Computed values

According to r2SCAN, Li3CaCu2 in Cmmm has a V/N of 17.8 A^3/atom. According to r2SCAN, NiCuAl2Si2 in I-42d has a V/N of 14.1 A^3/atom. Measurements on RbH2PO4 (Fdd2) find a volume of 13.04 Å³/atom (diffraction). At the r2SCAN level, ferroelectric RbH2PO4 in Fdd2 shows a V/N of 13.3 A^3/atom. According to r²SCAN+rVV10, BaNb2WSe6 in R32 has a V/N of 25.2 A^3/atom. Experimentally, La4Rh3 (I-43d) has a volume of 25.70 Å³/atom (diffraction). According to r2SCAN, La4Rh3 in I-43d has a V/N of 25.9 A^3/atom. At the r²SCAN+rVV10 level, SbC2H2I3 in P4/mmm shows a V/N of 26.8 A^3/atom. At the r²SCAN+rVV10 level, BaHfCl6 in P-31c shows a V/N of 30.7 A^3/atom. According to r2SCAN, Ta8Ni8GeSi7 in Pm has a V/N of 13.6 A^3/atom. According to r2SCAN, AcBiNb2O8 in C2 has a V/N of 14.0 A^3/atom. At the r2SCAN level, MgCo3SiB in P-62m (no spin) shows a V/N of 10.3 A^3/atom. As measured, LiBF4 (P3121) has a volume of 12.67 Å³/atom (200 K, diffraction). According to r²SCAN+rVV10, LiBF4 (lithium fluoroborate) in I-4 has a V/N of 13.2 A^3/atom. At the r2SCAN level, LuNiGeSi2 in Cmmm shows a V/N of 16.2 A^3/atom.